Computed values

AlTm2Te (#63) | r2SCAN | formation energy -1.00 eV per atom
Ru48NiW15 (#42) | r2SCAN | formation energy -0.04 eV per atom
BaSr23Zr4O32 (Cmmm) | r2SCAN0 | formation energy -3.16 eV per atom
GaMgTm (#189) | r2SCAN | formation energy -0.55 eV per atom
FeCoSi (P-3m1) | r2SCAN | formation energy -0.35 eV per atom
Ga2GeO5 (Pnnm) | r2SCAN+rVV10 | formation energy -2.02 eV per atom
scheelite-type LuLF | HSE06 | formation energy -3.88 eV per atom
Cs4SBr2 (#141) | r2SCAN+rVV10 | formation energy -1.65 eV per atom
Al3Fe7 (#123) | r2SCAN | formation energy -0.17 eV per atom
LiScZn17 (R3m) | r2SCAN+rVV10 | formation energy -0.13 eV per atom
TiCa3O5 (#140) | r2SCAN+rVV10 | formation energy -3.26 eV per atom
La7YAg8O16 (P-1) | r2SCANh | formation energy -2.40 eV per atom
AlLaRaO4 (#19) | r2SCAN | formation energy -3.36 eV per atom
Sc7As3 (#140) | r2SCAN | formation energy -1.00 eV per atom
InAu2Mg7 (#139) | r2SCAN | formation energy -0.35 eV per atom
Ba3BO3P (#194) | r2SCAN | formation energy -2.50 eV per atom
kesterite-type copper magnesium tin sulfide | r2SCAN | formation energy -0.73 eV per atom
Au5Pm3 (#189) | r2SCAN | formation energy -0.86 eV per atom
KNaGdNbO5 (P4/nmm) | r2SCAN | formation energy -2.92 eV per atom
Rb2V3O8 (P4bm) | r2SCAN+U | formation energy -2.46 eV per atom
Hg8MoAs7P8 (#1) | r2SCAN+rVV10 | formation energy 0.12 eV per atom
Ga3RhEr2 (#8) | r2SCAN+rVV10 | formation energy -0.85 eV per atom
Nb5LiO8 (#14) | r2SCAN | formation energy -2.47 eV per atom
ScMg7Ag24F48 (#2) | r2SCAN | formation energy -2.04 eV per atom
Sm2O2Se (#164) | r2SCAN+rVV10 | formation energy -3.42 eV per atom
Ba2NbN3 (C2/c) | r2SCAN | formation energy -1.26 eV per atom
La6TeO12 (#148) | r2SCAN | formation energy -3.27 eV per atom
Sm3SbO7 (Cmcm) | r2SCAN | formation energy -3.17 eV per atom
Al3Zr2 (#65) | r2SCAN | formation energy -0.51 eV per atom [experiment: Al3Zr2 (orthorhombic Al3Zr2 type (oF40), Fdd2): formation enthalpy = -298 kJ/mol, or -0.6177 eV/atom (298 K, solution calorimetry in liquid Al)]
LiCN (Pnma) | r2SCAN | formation energy -0.33 eV per atom [experiment: formation enthalpy = -121 kJ/mol]
ZnZr3O (#63) | r2SCAN | formation energy -1.33 eV per atom
Rb3LiNb4(PO4)8 (P1) | HSE06 | formation energy -2.51 eV per atom